When CdBe3Te4 (I-42m) (start: r²SCAN) is calculated with GW (G0W0 from r2SCAN), the calculated energy gap is 3.22 eV.
When CaHf$_{5}$TiTaCo$_{7}$Sb$_{7}$As (R3m) is calculated with HSE06, the calculated energy gap is 0.50 eV.
When MgSi$_{4}$C$_{4}$ (P6$_{3}$/mmc) is calculated with HSE06, the calculated energy gap is 1.80 eV.
When CuIrO2 (R-3m) is calculated with r²SCAN, the calculated energy gap is 1.26 eV.
We ran HSE06 on rock-salt CdO and found that its calculated energy gap is 0.90 eV. Experimentally, it has a band gap of 0.84 eV (100 K, thermoreflectance).
We ran r²SCAN on Ta$_{4}$C$_{3}$SCl (P3m1) and found that its calculated energy gap is 0.00 eV.
When NaLaSn3Te5 (R3m) is calculated with HSE06+D3, the calculated energy gap is 0.50 eV.
When CuAlTeSe (P222$_{1}$) is calculated with DD-r2SCANH with spin-orbit coupling, the calculated energy gap is 1.58 eV.
When Cs4GaAlBi4 (P21/m) is calculated with DD-r2SCANH with spin-orbit coupling, the calculated energy gap is 1.46 eV.
When Sr$_{2}$Hf$_{2}$Ta$_{3}$Fe$_{4}$Sb$_{5}$S$_{2}$ (I$\bar{4}$m2) is calculated with r²SCAN, the calculated energy gap is 0.00 eV.
When KNa$_{2}$PO$_{4}$ (Pmn2$_{1}$) is calculated with HSE06, the calculated energy gap is 6.00 eV.
When MgSn$_{2}$O$_{5}$ (Cmc2$_{1}$) is calculated with HSE06, the calculated energy gap is 3.68 eV.
When ZrNbFeCoSnTe (R3m) is calculated with r2SCAN+rVV10, the calculated energy gap is 1.33 eV.
We ran r²SCAN on TiSn$_{6}$O$_{8}$ (P2$_{1}$/c) and found that its calculated energy gap is 1.06 eV.
When MoSi$_{2}$ (Cccm) is calculated with HSE06, the calculated energy gap is 0.12 eV.
When GaAlTeO$_{6}$ (P$\bar{3}$1c) is calculated with HSE06, the calculated energy gap is 3.99 eV.
When Sm$_{2}$Zn(SO$_{4}$)$_{2}$(TeO$_{3}$)$_{2}$ (P$\bar{1}$) is calculated with r²SCAN (remark: 4f levels left out), the calculated energy gap is 4.60 eV.
When Rb$_{3}$InAs$_{2}$ (Ibam) is calculated with HSE06, the calculated energy gap is 1.06 eV.
When Y$_{2}$Mo$_{3}$O$_{12}$ (C2/c) is calculated with HSE06, the calculated energy gap is 4.63 eV. As measured, Y2Mo3O12 (phase not stated) has an optical gap of 4.1 eV (undoped, sol-gel sample, absorbs water, optical absorption).
We ran HSE06 on BeGa$_{2}$SnAs$_{4}$ (I$\bar{4}$2m) and found that its calculated energy gap is 1.52 eV.
When Na6Fe3(PO4)4 (I-43d) is calculated with r2SCAN+U, the calculated energy gap is 3.22 eV.
We ran HSE06 on Na$_{8}$CaPdSc$_{4}$O$_{12}$ (P$\bar{1}$) and found that its calculated energy gap is 4.06 eV.
We ran HSE06 on LiLuO2 (I41/amd) and found that its calculated energy gap is 5.75 eV.
We ran HSE06 on Pt$_{3}$HfO$_{8}$ (P2/m) and found that its calculated energy gap is 2.80 eV.
We ran r²SCAN on VFe$_{3}$ (Fm$\bar{3}$m) and found that its calculated energy gap is 0.00 eV.
When Mg$_{4}$SnAs$_{2}$Se$_{3}$ (I$\bar{4}$m2) is calculated with r²SCAN, the calculated energy gap is 1.20 eV.
When La$_{4}$Si$_{2}$O$_{7}$S$_{3}$ (I4$_{1}$/amd) is calculated with an optimally tuned hybrid with spin-orbit coupling, the calculated energy gap is 4.51 eV.
We ran HSE06 on Li2Mg7H8Te4 (I-4) and found that its calculated energy gap is 3.23 eV.
We ran DD-r2SCANH with spin-orbit coupling on RbGeF$_{3}$ (Pna2$_{1}$) and found that its calculated energy gap is 7.97 eV.
When KCd2AlTe4 (Pmn21) is calculated with r²SCAN, the calculated energy gap is 1.36 eV.
We ran r²SCAN on Li$_{2}$W$_{4}$O$_{8}$I$_{3}$Br$_{7}$ (P$\bar{1}$) and found that its calculated energy gap is 0.43 eV.
We ran HSE06 on Ca$_{6}$HfS$_{8}$ (Fm$\bar{3}$m) and found that its calculated energy gap is 3.30 eV.